compound & symmetry & system & functional & remark & result & experimental value \\
\hline
orthorhombic Zr$_3$Si$_3$N$_8$ & Imm2 & - & HSE03 & - & calculated min. direct gap 2.092 eV & - \\
Cs2MnSnTe4 & Fddd & +3.6% uniaxial strain along [010] & GGA-PBE & - & calculated band gap 0.56 eV & - \\
rhombohedral KNbS$_3$ & R3m & - & SCAN & doubtful: it includes the strain energy of another functional's geometry & formation energy from the elements -1.21 eV per atom & - \\
rhombohedral SnTiC$_2$ & R-3m & at 6 GPa & r²SCAN & - & calculated band gap 0.00 eV & - \\
trigonal Mn$_2$PCl & P3m1 & - & rev-vdW-DF2 & doubtful & DOS near E$_F$ (about ±0.2 eV) 0.490 states/eV per atom; spin polarisation in the vicinity of the Fermi level -16.39 % & - \\
rhombohedral magnesium metasilicate & R3c & - & HSE06@PBE & - & calculated band gap 7.45 eV & MgSiO3 (enstatite, Pbca): band gap 8.8 eV (300 K, normal-incidence specular reflectance) \\
MgCl2 & Ibam & - & PBE+D3(BJ) & - & conduction-band effective mass 0.41 m₀ & - \\
Sb2Se3 & Pnma & -0.75% uniaxial strain along [010] & PBE+D3(BJ) & - & hole effective mass (harmonic mean over directions) 0.438 m₀; strain-induced change in total energy 0.329 meV per atom; σ (uniaxial, tension positive) -0.513 GPa & - \\
Li2AgVO4 & P-6m2 & - & r²SCAN & - & DOS near E$_F$ (about ±0.2 eV) 0.189 states/eV per atom & - \\
cubic FeCo$_3$ & Pm-3m & - & r²SCAN & without LO-TO splitting & highest phonon wavenumber at q = 0 (without LO–TO splitting) 313 cm⁻¹ & - \\
cubic silicon & Ia-3 & - & SCC-DFTB (tight binding) & - & transverse wave speed c$_T$ in a polycrystalline solid 4.807 km/s; θ$_D$ from elastic constants 601.1 K & Debye temperature 517 K (polycrystal, calorimetric, low-temperature heat capacity); Si (Fd-3m): transverse speed of sound 5.34 km/s \\
orthorhombic ordered Sn$_{0.25}$Ge$_{0.5}$Si$_{0.25}$O$_2$ & Cmmm & - & GGA-PBEsol & - & mean atomic volume 9.7 Å^3/atom & - \\
tetragonal KLaZr$_2$O$_6$ & P4/mmm & - & GGA-PBE & - & lowest zone-center optical phonon frequency (negative if imaginary) -86.17 cm⁻¹ & - \\
monoclinic YInB$_2$N$_4$ & Cm & at 10 GPa & MACE-MPA-0 (machine-learned potential) & - & lowest zone-center optical phonon frequency (negative if imaginary) 96.48 cm⁻¹ & - \\
rhombohedral CrVO$_3$ & R3c & - & r²SCAN & doubtful: two programs disagree under PBEsol & maximum spin magnetic moment on a single atom 2.967 Bohr magnetons & - \\
NbZr2TiO8 & C2/m & - & GGA-PBEsol & - & total magnetic moment per atom 0.06 μ_B/atom & - \\
rhombohedral Al$_2$NP & R3m & Pm order with 50% unlike pairs & MACE-MPA-0 (machine-learned potential) & - & mean atomic volume 15.2 Å^3/atom & - \\
orthorhombic ordered Ta$_{0.5}$Nb$_{0.5}$P & Imm2 & +0.5% uniaxial strain along [010] & MACE-MPA-0 (machine-learned potential) & - & mean atomic volume 15.5 Å^3/atom & - \\
orthorhombic TiMoSe$_4$ & Pmma & at 2 GPa & PBE+D3(BJ) & - & longest center-to-vertex distance in the Ti coordination polyhedron 2.573 angstrom; relative change in volume ΔV/V$_0$ -3.528 % & - \\
Ni2GeSi & Pmc21 & - & GGA-PBEsol & - & formation energy from the elements -0.43 eV per atom & - \\
tetragonal ordered SrZr$_{0.5}$Ti$_{0.5}$O$_3$ & I4/m & at 6 GPa & GGA-PBE & - & relative change in volume ΔV/V$_0$ -3.532 % & - \\
trigonal Li$_2$CuN & P3m1 & - & r²SCAN & doubtful: it includes the strain energy of another functional's geometry & formation energy from the elements -0.24 eV per atom & - \\
orthorhombic ordered Ba$_{1.5}$Sr$_{0.5}$HfO$_4$ & Amm2 & - & r²SCAN & doubtful & hole effective mass (harmonic mean over directions) 1.837 m₀ & - \\
orthorhombic MgAl$_3$B$_8$ & Fmmm & - & PET-OMat-S (machine-learned potential) & - & G$_{Hill}$ 118.9 GPa; Hill-averaged Young's modulus 293.0 GPa; highest Γ-point phonon frequency of the simulation cell 928.6 cm⁻¹; total energy with respect to the Pmmm-ordered phase 2.642 meV per atom & - \\